zirconium tantalum niobium nitride (ZrTaNb2N4) [P-6m2, hexagonal], +1.5% uniaxial strain parallel to [0001]
functional: DFT (PBEsol)
density of states within about 0.2 eV of the Fermi level: 0.213 states/eV per atom
energy relative to the unstrained cell: 4.215 meV/atom
uniaxial stress, positive in tension: 8.645 GPa

wurtzite GeSi [P6_3mc, hexagonal], +3% equibiaxial strain in (0001)
functional: revPBE
volume: 24.0 Å³/atom

TiZrO4 [P-4m2]
functional: HSE03
calculated smallest direct gap: 3.580 eV
experiment: TiZrO4 (alloy, Pbcn): band gap 3.65 eV (diffuse reflectance at room temperature)

Ge2InSbTe5 [Cm, monoclinic]
functional: r2SCAN meta-GGA
mean distance from the In site to its 6 nearest neighbours: 3.057 Å

platinum tin sulfide (PtSn2S6), 2D sheet
functional: HSE06 hybrid DFT
calculated smallest direct gap: 2.765 eV

Ge3Si [P-6m2, hexagonal], uniaxial strain ∥ [0001]: +3%, transverse dimensions constant
functional: r2SCAN meta-GGA
lowest optical phonon at the zone centre (negative if imaginary): 53.10 cm⁻¹

GeMo2Si3 [Amm2, orthorhombic]
functional: DFT (PBEsol)
density: 7.050 g/cm³
mean distance to the nearest neighbour: 2.601 Å
lattice constant a: 4.554 Å
lattice constant b: 4.557 Å
lattice constant c: 7.917 Å
mean distance from the Mo site to its 10 nearest neighbours: 2.630 Å

B2SiV5 [I4/mcm, tetragonal], uniaxial strain ∥ [100]: +2.4%, transverse dimensions constant
functional: r2SCAN meta-GGA
density of states within about 0.4 eV of the Fermi level: 0.447 states/eV per atom
uniaxial stress, positive in tension: 11.24 GPa

CCrNTi [Pm, monoclinic]
functional: MACE-MPA-0 (machine-learned potential)
formation energy: -0.78 eV/atom

Fe3N [P6322], +2% biaxial strain in the (11-20) plane
functional: DFT (PBEsol)
lattice constant a: 4.626 Å
lattice constant c: 4.349 Å
density: 7.629 g/cm³
mean distance to the nearest neighbour: 1.878 Å
shortest distance from Fe to its first shell of neighbours: 1.871 Å
longest distance from Fe to its first shell of neighbours: 1.897 Å
experiment: unstrained Fe3N (P6322): density 7.353 g/cm³ (X-ray density); unstrained Fe3N (ε, P6322): a = 4.677, c = 4.371 Å

indium gallium selenide (InGaSe2), 2D sheet, uniaxial Δa/a_0 = +3.2% at fixed transverse dimensions, with a the shortest lattice vector
functional: DFT-LDA
calculated band gap: 1.37 eV

copper manganese selenide (CuMnSe2) [P3m1, trigonal]
functional: PET-OMat-S (machine-learned potential)
formation energy: -0.29 eV/atom

thulium cobalt germanide (Tm2CoGe2) [C2/m, monoclinic]
functional: DFT (PBE)
lattice constant a: 10.28 Å
lattice constant b: 4.159 Å
lattice constant c: 10.07 Å
β of the conventional cell: 117.4 °

intermetallic CuZr [Pm-3m, cubic], -1% uniaxial strain parallel to [110]
functional: LAK
density of states within about 0.2 eV of the Fermi level: 1.453 states/eV per atom
mean Fermi velocity: 2.744 10⁵ m/s

sodium niobium sulfide (NaNbS2) [P6_3/mmc, hexagonal], +3% equibiaxial strain in (10-10)
functional: revPBE
lowest optical phonon at the zone centre (negative if imaginary): 40.40 cm⁻¹

manganese chloride (MnCl2) [C2/m, monoclinic], +2.4% equibiaxial strain in (001)
functional: DFT (PBEsol)
largest spin moment on one atom: 4.462 μB

chalcopyrite AgGaS2 [I-42d, tetragonal], +1% equibiaxial strain in (001)
functional: PET-OMAD-S+D3(BJ) (machine-learned potential)
volume: 20.4 Å³/atom
experiment: unstrained AgGaS2 (I-42d): volume 21.15 Å³/atom (diffraction)

GaAlN2 [R-3m]
functional: DFT (PBE)
calculated band gap: 2.36 eV

SnSb2S2Te2, sheet, +4% biaxial strain in its plane
functional: revPBE
remark: doubtful
electron affinity: 5.00 eV

In2SSe2 [P-3m1, trigonal], -1% equibiaxial strain in (0001)
functional: PBE+D3(BJ)
energy relative to the unstrained cell: 1.824 meV/atom
mean in-plane stress, positive in tension: -1.107 GPa

Ge2SbScTe5 [P3m1, trigonal], -0.8% uniaxial strain parallel to [1-100]
functional: rev-vdW-DF2
energy relative to the unstrained cell: 0.383 meV/atom
uniaxial stress, positive in tension: -0.508 GPa

ScTa2Fe [P4/mmm]
functional: SevenNet-l3i5 (machine-learned potential)
lowest optical phonon at the zone centre (negative if imaginary): 42.29 cm⁻¹

intermetallic Ag4Cu3In3 [Amm2, orthorhombic], under an applied pressure of 10 GPa
functional: DFT (PBEsol)
longest distance from In to its first shell of neighbours: 2.908 Å
change in volume: -9.423 %

Fe2CoNi [Fm-3m]
functional: SevenNet-l3i5 (machine-learned potential)
lowest optical phonon at the zone centre (negative if imaginary): 157.1 cm⁻¹